{"compound": "epsilon-Cu3Sn", "space_group": "Pmmn", "method": "DFT-HSE06", "lowest q = 0 optical phonon frequency ν_opt (minus sign if imaginary) [1/cm]": 89.10}
{"compound": "La2Cu3Ge", "space_group": "Pmm2", "system": "on the lattice of La2Zn3Ge", "method": "DFT-r2SCAN", "average distance from each atom to its closest neighbor [Å]": 2.767, "mean Cu-site bond distance (CN = 3) [Å]": 2.533}
{"compound": "CdHg4Se3Te2", "space_group": "Imm2", "system": "+1.6% biaxial strain in the (001) plane", "method": "DFT-PBEsol", "volume per atom [A^3/atom]": 31}
{"compound": "triclinic F6K3Zn", "space_group": "P-1", "method": "DFT-HSE06", "lowest q = 0 optical phonon frequency ν_opt (minus sign if imaginary) [1/cm]": 42.13}
{"compound": "tetragonal GeSi3Sn2", "space_group": "I-4m2", "system": "+1% (001) biaxial strain", "method": "B3LYP", "calculated E_g [eV]": 1.1}
{"compound": "tetragonal AgZn5", "space_group": "P4/mmm", "method": "optB88-vdW", "DOS near E_F (about ±0.2 eV) [states/eV per atom]": 0.281}
{"compound": "hexagonal BrF2Na", "space_group": "P6_3/mmc", "method": "DFT (LDA)", "lowest q = 0 optical phonon frequency ν_opt (minus sign if imaginary) [1/cm]": -48.24}
{"compound": "monoclinic MoS4VW", "space_group": "Cm", "method": "DFT-r2SCAN", "remark": "not the ground state", "heat of formation [eV/atom]": -0.9}
{"compound": "cubic AgAsCa2", "space_group": "Fm-3m", "method": "DFT-PBEsol", "polycrystalline P-wave velocity [km s⁻¹]": 4.419, "speed of sound (shear waves, polycrystal) [km s⁻¹]": 2.557, "Debye temperature derived from elastic moduli [K]": 296.1}
{"compound": "rhombohedral F6FeK", "space_group": "R-3m", "method": "B3LYP", "calculated E_g [eV]": 3.9}
{"compound": "Sc2BiAsO6", "space_group": "R3m", "method": "MACE-MPA-0 (machine-learned potential)", "volume per atom [A^3/atom]": 15}
{"compound": "Sc2Sb2S3Te3", "space_group": "R-3m", "method": "optB88-vdW", "remark": "doubtful: it includes the strain energy of another functional's geometry", "heat of formation [eV/atom]": -1.0}
{"compound": "tetragonal Ca2O6ScTa", "space_group": "P4/mmm", "method": "SevenNet-0 (machine-learned potential)", "C44 [GPa]": 63.55, "VRH Poisson's ratio": 0.274, "polycrystalline P-wave velocity [km s⁻¹]": 7.080, "speed of sound (shear waves, polycrystal) [km s⁻¹]": 3.948, "Debye temperature derived from elastic moduli [K]": 554.0}
{"compound": "orthorhombic I3Rb2Tl", "space_group": "Immm", "system": "+0.75% (001) biaxial strain", "method": "HISS+SOC", "volume per atom [A^3/atom]": 49}
{"compound": "cubic antiperovskite OSnSr3", "system": "under uniaxial strain of +0.8% in the [001] direction", "method": "MACE-MPA-0+D3(BJ) (machine-learned potential)", "volume per atom [A^3/atom]": 27}
{"compound": "orthorhombic ordered Sr0.5Ca0.5ZrO3", "space_group": "Pmc2_1", "method": "SevenNet-0 (machine-learned potential)", "volume per atom [A^3/atom]": 14}
{"compound": "rhombohedral ordered In0.75Al0.25P", "space_group": "R3m", "system": "under +1.5% shear between [11-20] and [0001]", "method": "DFT-PBEsol", "total energy per atom referenced to zero strain [meV per atom]": 0.515, "σ_shear [GPa]": 0.457}
{"compound": "tetragonal BKLi2N2", "space_group": "I4/mmm", "method": "DFT-PBEsol", "hole effective mass (harmonic mean over directions) [m_0]": 1.232, "G_Hill [GPa]": 29.04, "Hill-averaged Young's modulus [GPa]": 74.88, "C11 [GPa]": 98.13, "C12 [GPa]": 46.51}
{"compound": "hexagonal ordered Sc1.5Ga0.5YN3", "space_group": "P-6m2", "method": "DFT-HSE06", "calculated E_g [eV]": 2.2}
{"compound": "orthorhombic RuV5", "space_group": "Cmmm", "method": "DFT-r2SCAN", "lattice parameter along the a axis [Å]": 4.231, "lattice parameter b [Å]": 8.945, "c-axis lattice parameter [Å]": 4.167, "ρ_calc [g/cc]": 7.493, "average distance from each atom to its closest neighbor [Å]": 2.558, "shortest V–neighbor distance in the first coordination shell [Å]": 2.545}
{"compound": "trigonal C2KPdRb", "space_group": "P3m1", "method": "vdW-DF-C09", "remark": "without LO-TO splitting", "highest phonon wavenumber at q = 0 (without LO–TO splitting) [1/cm]": 1829, "experimental value": "C2KPdRb (alloy, P-3m1): highest zone-centre phonon 1842 cm⁻¹ (Raman)"}
{"compound": "MgCdI2", "space_group": "P63/mmc", "method": "vdW-DF3-opt2", "calculated E_g [eV]": 1.3}
{"compound": "MoPtAl2", "space_group": "P4/mmm", "method": "DFT-PBEsol", "remark": "without LO-TO splitting", "highest phonon wavenumber at q = 0 (without LO–TO splitting) [1/cm]": 364}
{"compound": "orthorhombic AgAlZr2", "space_group": "Pmmm", "method": "DFT-HSE06", "calculated E_g [eV]": 0.0}